First-principles data

compound	space group	method	atomic volume [A^3/atom]	measured
α-ZrNCl	Pmmn, no. 59	vdW-DF3-opt2	20	ZrNCl (R-3m): volume = 17.29 Å³/atom (diffraction)
AlHO	I4/mmm	r2SCAN	9	-
US2O9	P-1	r2SCAN+rVV10	14	-
ordered GeSe₀.₅S₀.₅	P2₁/m, no. 11	r2SCAN+D4	23	-
ThZrSn	I4/mmm	r2SCAN+rVV10	27	-
ilmenite ZnSnO₃	-	r2SCAN	11	-
TaCu₃Po₂Te₂	Cmm2, no. 35	r2SCAN+D4	27	-
NaSrPd₄	Cmmm, no. 65	r2SCAN	20	-
PaGeSe	I4/mmm	r2SCAN+rVV10	22	-
Na₃MgH₅	P4/mbm, no. 127	r2SCAN	13	-
Na₂(NO₃)I	P2/c, no. 13	r2SCAN	19	-
CsPd2P2	I4/mmm	r2SCAN+rVV10	24	-